Simulation summary

Mg4CdZnS6 in P2/m, no. 10, at 8 GPa | optB86b-vdW | computed smallest valence-to-conduction band gap at the same k-point 1.812 eV
FeCo2Ga in Fm-3m, no. 225, at 1.5 GPa | SevenNet-0 (machine-learned potential) | average volume per atom 12 Å³/atom [experiment: FeCo2Ga (Fm-3m) at ambient pressure: volume 11.80 Å³/atom (diffraction)]
LiNbO3-type zinc tin trioxide in R3c, no. 161, +1.2% uniaxial strain along [1-100] | r2SCAN | average volume per atom 11 Å³/atom
C18H16S2 in P2_1/c, no. 14, at 1.5 GPa | r2SCAN+D3(BJ) (remark: doubtful: two programs disagree under rVV10) | ΔV/V0 -8.821 %
TiWO5 in Pmc2_1, no. 26, +1.5% uniaxial strain along [100] | PET-OMAD-S (machine-learned potential) | average volume per atom 16 Å³/atom
Ge6H12N3OP in R3m, no. 160 | rVV10 | lowest ω_opt(Γ) (< 0 if imaginary) 23.92 cm⁻¹
InGaMgO4 in R3m, no. 160, -1.6% biaxial strain in the (0001) plane | revTPSS (remark: doubtful) | directional harmonic mean hole mass ⟨1/mh*⟩⁻¹ 2.635 m_0
Mo2Co in I4/mcm, no. 140, -2.25% uniaxial strain along [110] | r2SCAN | average volume per atom 14 Å³/atom
LiGe2As3 in Imm2, no. 44 | LDA (remark: doubtful: it includes the strain energy of another functional's geometry) | ΔEf -0.1 eV atom⁻¹
Fe6O in P-31m | PBEsol+DMFT | computed energy band gap 0.0 eV
Pu3Al in P4mm, no. 99, +3.6% biaxial strain in the (001) plane | GAM | net magnetic moment μ 0.0 μB/atom
ZnHgSSe in P3m1, no. 156, -1.5% biaxial strain in the (10-10) plane | r2SCAN | average volume per atom 24 Å³/atom